{"formula": "Hf1 Se2 Te6 Zr3", "sg": "P2/m, monoclinic", "xc": "r2SCAN+rVV10", "volume [Å³ per atom]": 30.0}
{"formula": "YHfPt6", "sg": "Cmmm", "case": "Cmmm order", "xc": "r2SCAN meta-GGA", "volume [Å³ per atom]": 16.6}
{"formula": "hafnium zirconium titanium telluride (HfZr2TiTe8)", "sg": "P2/m, monoclinic", "case": "at 4 GPa", "xc": "HSE06+D3(BJ)", "volume [Å³ per atom]": 24.9}
{"formula": "C10H8N2", "sg": "P21/c, monoclinic", "xc": "DFT-LDA", "volume [Å³ per atom]": 9.2, "observed": "volume = 10.67 Å³/atom (100 K, diffraction)"}
{"formula": "Mg-Pd-Cu compound MgPd3Cu2", "sg": "P-3m1, trigonal", "case": "+4.5% biaxial strain in the (10-10) plane", "xc": "DFT (PBEsol)", "volume [Å³ per atom]": 14.3}
{"formula": "Ca-La-Zn compound CaLaZn", "sg": "I4mm, tetragonal", "xc": "r2SCAN meta-GGA", "volume [Å³ per atom]": 30.7}
{"formula": "barium calcium magnesium antimonide (BaCaMg4Sb4)", "sg": "Cmmm, orthorhombic", "xc": "BEEF-vdW", "volume [Å³ per atom]": 30.3}
{"formula": "B2 TaRu", "sg": "Pm-3m, cubic", "xc": "r2SCAN meta-GGA", "volume [Å³ per atom]": 15.8, "observed": "volume = 16.19 Å³/atom (diffraction)"}
{"formula": "As4 Hf1 Ni3 Pd1 Zr2", "sg": "Pm, monoclinic", "xc": "DFT (PBEsol)", "volume [Å³ per atom]": 16.1}
{"formula": "rhodium germanide (Rh5Ge)", "sg": "C2/m, monoclinic", "xc": "SevenNet-l3i5 (machine-learned potential)", "volume [Å³ per atom]": 14.4}
{"formula": "MgTaBi", "sg": "P4/nmm", "xc": "DFT (PBEsol)", "volume [Å³ per atom]": 22.0}
{"formula": "Sr2Te3", "sg": "P-1", "xc": "PET-MAD-S 1.6 (machine-learned potential)", "volume [Å³ per atom]": 37.7}
{"formula": "Br5 Cs2 Mo1 O1", "sg": "I4mm, tetragonal", "xc": "DFT (PBEsol)", "volume [Å³ per atom]": 32.9}
{"formula": "lead cadmium tin selenide (Pb2CdSnSe4)", "sg": "R-3m, rhombohedral", "xc": "r2SCAN+SOC", "volume [Å³ per atom]": 27.1}
{"formula": "Ni-Al-Zn-Ga compound Ni3AlZn2Ga", "sg": "C2/m, monoclinic", "xc": "PET-OMAD-S (machine-learned potential)", "volume [Å³ per atom]": 12.9}
{"formula": "C15H7Cl2N4O2", "sg": "P21/c, monoclinic", "case": "at 1 GPa", "xc": "r2SCAN+D4", "volume [Å³ per atom]": 10.8, "observed": "C15H7Cl2N4O2 (P21/c) at ambient pressure: volume = 11.85 Å³/atom (293 K, diffraction)"}
{"formula": "Pt-Ag compound PtAg", "sg": "R-3m, rhombohedral", "xc": "PET-OMat-S (machine-learned potential)", "volume [Å³ per atom]": 16.4}
{"formula": "Y-Ru-Ir compound YRuIr", "sg": "Imma, orthorhombic", "case": "-1.2% biaxial strain in the (001) plane", "xc": "DFT (PBEsol)", "volume [Å³ per atom]": 17.2}
{"formula": "As4 Cd2 Si1 Sn1", "sg": "C2, monoclinic", "xc": "DFT (PBEsol)", "volume [Å³ per atom]": 25.8}
{"formula": "Au-Sn compound AuSn", "sg": "P6/mmm, hexagonal", "xc": "DFT-LDA", "remark": "doubtful: it relaxed to a cell whose proportions differ from the given one's by over 8%", "volume [Å³ per atom]": 23.0, "observed": "AuSn (P63/mmc): volume = 22.35 Å³/atom (diffraction)"}
{"formula": "Mn-Co compound MnCo2", "sg": "Fd-3m, cubic", "xc": "DFT (PBEsol)", "volume [Å³ per atom]": 11.6}
{"formula": "MnSeO4", "sg": "Cmcm", "case": "-1.5% biaxial strain in the (001) plane", "xc": "CHGNet 0.3.0 (machine-learned potential)", "volume [Å³ per atom]": 13.7, "observed": "unstrained MnSeO4 (Pnma): volume = 13.39 Å³/atom (diffraction)"}
{"formula": "Sc-Ru-Cu-Zn compound Sc4RuCu2Zn", "sg": "R-3m, rhombohedral", "xc": "r2SCAN meta-GGA", "volume [Å³ per atom]": 17.2}
{"formula": "RbAs4N3O6", "sg": "P6/mmm", "xc": "rev-vdW-DF2", "volume [Å³ per atom]": 16.7}
{"formula": "cobalt iron boride (CoFe7B4)", "sg": "Amm2, orthorhombic", "xc": "DFT (PBEsol)", "volume [Å³ per atom]": 8.6}
{"formula": "Nb-Cu-Al compound NbCu3Al", "sg": "Cmcm, orthorhombic", "case": "-0.75% uniaxial strain along [001]", "xc": "r2SCAN meta-GGA", "volume [Å³ per atom]": 13.4}
{"formula": "cesium tin hydride (CsSnH)", "sg": "P21/m, monoclinic", "xc": "r2SCAN meta-GGA", "volume [Å³ per atom]": 34.2}
{"formula": "Ga2 N3 P3 Sb4", "sg": "P3m1, trigonal", "xc": "r2SCAN+SOC", "volume [Å³ per atom]": 20.8}
{"formula": "lithium hafnium chloride (LiHf2Cl6)", "sg": "P-31m, trigonal", "case": "at 1 GPa", "xc": "PET-OMat-S (machine-learned potential)", "volume [Å³ per atom]": 21.4}
{"formula": "FeCo2Ni9", "sg": "P4/mmm", "case": "at 4 GPa", "xc": "EAM (force field)", "volume [Å³ per atom]": 10.8}
{"formula": "orthorhombic KAlO2", "case": "-1.6% biaxial strain in the (001) plane", "xc": "MACE-MPA-0+D3(BJ) (machine-learned potential)", "volume [Å³ per atom]": 14.2, "observed": "unstrained KAlO2 (Pbca): volume = 14.35 Å³/atom (diffraction)"}
{"formula": "MgCdZn3Se5", "sg": "Imm2", "xc": "r2SCAN meta-GGA", "volume [Å³ per atom]": 24.6}